Computed values

Within WC, half-Heusler ScNiSb ([001] axis strained uniaxially by -1.2%) is found to have an E(ε) − E(0) of 1.786 meV/atom and a σ (uniaxial, tension positive) of -2.458 GPa.

Tl3TaO4 (I-43m) was studied in GGA-PBEsol, where its formation energy from the elements equals -1.54 eV per atom.

Hf (Fm-3m) was studied in DFT-LDA, where its average DOS within approximately ±0.2 eV of the Fermi level equals 1.341 states/eV per atom, its mean Fermi speed equals 5.208 10⁵ m/s, its directionally averaged bare plasma frequency equals 7.110 eV and its direction-averaged ρλ equals 5.503 10⁻¹⁶ Ω m².

InAl2P2N (P3m1) was studied in PET-OMAD-S (machine-learned potential), where its bulk modulus K equals 93 GPa.

Within PET-OMAD-S (machine-learned potential), AlB2-type lutetium diboride (P6/mmm) is found to have a V/N of 10.9 Å^3/atom. Experimentally, LuB2 (P6/mmm) has a volume of 11.26 Å³/atom (diffraction).

Within PET-OMAD-S (machine-learned potential), MgS (magnesium sulphide) (P6_3mc) is found to have a V/N of 22.5 Å^3/atom. In experiments on MgS (Fm-3m), the volume is 17.61 Å³/atom (diffraction).

Within GGA-PBEsol, GaBP2 (P3m1) ((0001) in-plane biaxial strain of -2%) is found to have a lattice parameter along the a axis of 3.417 angstrom, a unit-cell parameter c of 5.943 angstrom, a mass density of 3.937 g/cm^3, an average nearest-neighbour interatomic distance of 2.058 angstrom, a minimum first-shell distance around Ga of 2.230 angstrom and a longest Ga bond length in the first coordination shell of 2.327 angstrom.

NiAs-type nickel(II) selenide was studied in GGA-PBEsol (remark: doubtful), where its mean Fermi speed equals 4.407 10⁵ m/s.